Calculated properties

Q: What does vdW-DF3-opt1 give for Cs3VO2S2 [Imm2]?
A: The hole conductivity effective mass (directional harmonic mean) is 4.040 m_e.

As measured, unstrained Ba2CaCu2Tl2O8 (I4/mmm) has a volume of 14.52 Å³/atom (diffraction).
Q: What does r²SCAN give for Ba2CaCu2Tl2O8 [I4/mmm, #139] (uniaxial [100] strain of +0.8%)?
A: The V/N is 15 Å3/atom.

Task: estimate the rVV10 result for RuPtNiAl [F-43m, #216].
Answer: mean carrier speed at the Fermi energy 1.481 10⁵ m/s

As measured, MgTa2O6 (P42/mnm) has an optical gap of 4.28 eV (at an unstated temperature, from the absorption edge in transmission, on a single crystal).
Q: What does vdW-DF3-opt1 give for MgTa2O6 [P42/mnm, #136] (uniaxial [110] strain of +3%)?
A: The computed lowest direct bandgap is 2.902 eV.

Task: estimate the SevenNet-l3i5 (machine-learned potential) result for LaTiFe2Ge2 [P-3m1, #164].
Answer: enthalpy of formation -0.6 eV/atom

Task: estimate the HSE06+D3 result for Ga3AlTeSe3 [P3m1, #156] (1 GPa).
Answer: computed energy gap 1.4 eV

Task: estimate the rev-vdW-DF2 result for CuCN [P6mm, #183] (remark: doubtful: two programs disagree under rev-vdW-DF2).
Answer: V/N 16 Å3/atom

Task: estimate the PET-OMAD-S+D3(BJ) (machine-learned potential) result for GaSCl [Amm2, #38] ((001) plane strained biaxially by +1.5%, remaining dimensions unchanged) (remark: doubtful: it relaxed to a cell whose proportions differ from the given one's by over 8%).
Answer: strain energy per atom 2.598 meV atom⁻¹ and average in-plane normal stress (+ tensile, − compressive) 1.149 GPa

Task: estimate the rVV10 result for PdSe2 [Pa-3].
Answer: electronic density of states near the Fermi level (within about 0.4 eV) 0.589 states/eV per atom, GH 16.99 GPa, VRH-averaged elastic modulus E 47.69 GPa, total energy relative to the octahedrally coordinated 1T polytype 21.37 meV atom⁻¹, ν (Hill average) 0.404 and longitudinal wave speed cL in a polycrystal 3.903 km/s

Q: What does LAK give for Ti5Pd [P4/mmm, #123] (uniaxial [001] strain of -0.8%)?
A: The electronic density of states near the Fermi level (within about 0.2 eV) is 1.086 states/eV per atom.

Task: estimate the HSE result for Mn2Ti3AlS8 [R-3m, #166].
Answer: enthalpy of formation -1.4 eV/atom

Q: What does r²SCAN give for InGa2BSb4 [R3m] (at 4 GPa)?
A: The a is 4.161 angstrom, the lattice constant c is 41.56 angstrom, the volumetric mass density is 6.013 g/cm^3, the mean distance to the closest neighbouring atom is 2.497 angstrom, the shortest bond length from In to its first coordination sphere is 2.690 angstrom and the longest In–X distance (X = first-shell neighbor) is 2.745 angstrom.

Task: estimate the GGA-PBEsol result for CsRb2MnO4 [I-42m, #121] (0.5 GPa).
Answer: computed energy gap 1.2 eV

Task: estimate the BEEF-vdW result for Zr3S2Te4 [P3m1, #156] (remark: doubtful: it includes the strain energy of another functional's geometry).
Answer: enthalpy of formation -1.1 eV/atom

Q: What does SevenNet-l3i5 (machine-learned potential) give for YGe3 [Cmcm, #63] ((100) plane strained biaxially by +2%, remaining dimensions unchanged)?
A: The strain energy per atom is 8.651 meV atom⁻¹ and the average in-plane normal stress (+ tensile, − compressive) is 3.147 GPa.

Q: What does sX-LDA give for Cu2GeSSe2 [Cmc21, #36]?
A: The computed energy gap is 1.1 eV.

Task: estimate the r²SCAN result for Zr6AlCrO2 [Amm2, #38] (4 GPa).
Answer: computed energy gap 0.0 eV

Task: estimate the GGA-PBEsol result for MgLa2GeO6 [R-3] (-3% biaxial strain in the (0001) plane) (remark: doubtful: two programs disagree under PBEsol).
Answer: strain energy per atom 24.16 meV atom⁻¹

Q: What does GGA-PBEsol give for Cs2PbZn2S4 [C2/m] (+0.8% biaxial strain in the (001) plane)?
A: The photon energy at which the absorption coefficient reaches 10 μm⁻¹ is 2.922 eV, the reflectance at 589 nm is 23.62 %, the index of refraction n for 589 nm light is 2.891, the Im(ñ) at 589 nm is 0.030, the index of refraction n for 193 nm light is 2.000 and the Im(ñ) at 193 nm is 1.505.

Task: estimate the HISS+SOC result for HgBiP [R3m, #160] (remark: doubtful: it relaxed to a cell whose proportions differ from the given one's by over 8%).
Answer: computed energy gap 0.0 eV

Task: estimate the r²SCAN+D3(BJ) result for Pt3Se4Te2 [Cm].
Answer: enthalpy of formation -0.4 eV/atom

Q: What does SevenNet-l3i5 (machine-learned potential) give for Rh3Ni3Cu [Cm] (remark: without LO-TO splitting)?
A: The highest optical phonon frequency at Γ is 252 1/cm.

Task: estimate the r²SCAN+rVV10 result for AlB5N3P3 [Amm2, #38] (remark: doubtful).
Answer: electronic density of states near the Fermi level (within about 0.4 eV) 0.176 states/eV per atom

Task: estimate the r²SCAN result for Ba2SrIrS6 [Fm-3m, #225].
Answer: V/N 26 Å3/atom

Q: What does HSEsol give for RuCo2IrRh2Al6 [Fmm2]?
A: The electronic density of states near the Fermi level (within about 0.4 eV) is 0.129 states/eV per atom.

Task: estimate the r²SCAN result for TiNi5Cu2 [I4/mmm, #139] (under biaxial strain of -1.6% in the (001) plane).
Answer: strain energy per atom 3.571 meV atom⁻¹ and average in-plane normal stress (+ tensile, − compressive) -3.143 GPa

Q: What does GGA-PBEsol give for RaMgPH [P3m1, #156]?
A: The hole conductivity effective mass (directional harmonic mean) is 0.666 m_e, the GH is 27.20 GPa, the VRH-averaged elastic modulus E is 67.51 GPa, the c11 is 99.47 GPa and the c12 is 41.68 GPa.

Q: What does DFT-LDA give for K2SnI6 [P4/mnc, #128] (remark: doubtful: it includes the strain energy of another functional's geometry)?
A: The energy relative to the Fm-3m phase is -34.36 meV atom⁻¹.

Q: What does HSE06+D3(BJ) give for 1T-HfTe2 (+0.75% [1-100]/[11-20] shear strain) (remark: doubtful: the k-mesh, or the interpolation on it, may be too coarse)?
A: The electronic density of states near the Fermi level (within about 0.2 eV) is 0.087 states/eV per atom.

Q: What does MACE-MPA-0 (machine-learned potential) give for Zr4MoGa [P4/mcc, #124]?
A: The K0 is 102 GPa.

Task: estimate the GGA-PBEsol result for NaAlS2 [P-3m1].
Answer: wavenumber of the lowest-lying optical phonon at the Brillouin zone centre (negative if imaginary) 135.7 1/cm

Task: estimate the MACE-MPA-0 (machine-learned potential) result for SrCuCd2F8 [Cmmm, #65].
Answer: GH 19.96 GPa, VRH-averaged elastic modulus E 53.84 GPa, ν (Hill average) 0.349, longitudinal wave speed cL in a polycrystal 4.342 km/s, aggregate shear-wave velocity VS 2.093 km/s and Debye temperature from elastic constants 277.8 K